{"compound": "hexagonal YbAuSn", "space_group": "P6̄m2", "method": "r2SCAN+rVV10", "mean atomic volume [A^3/atom]": 22.8, "expt.": "YbAuSn (Imm2): volume 23.23 Å³/atom (diffraction)"}
{"compound": "monoclinic CaCu₂Si", "space_group": "P2₁/c", "method": "r²SCAN", "mean atomic volume [A^3/atom]": 16.6}
{"compound": "orthorhombic Nd₄PTe₃", "space_group": "Cmmm", "method": "r²SCAN", "mean atomic volume [A^3/atom]": 30.7}
{"compound": "triclinic Zr₃Mo₈SiO₃₂", "space_group": "P1", "system": "spin polarisation off", "method": "r2SCANh", "mean atomic volume [A^3/atom]": 12.8}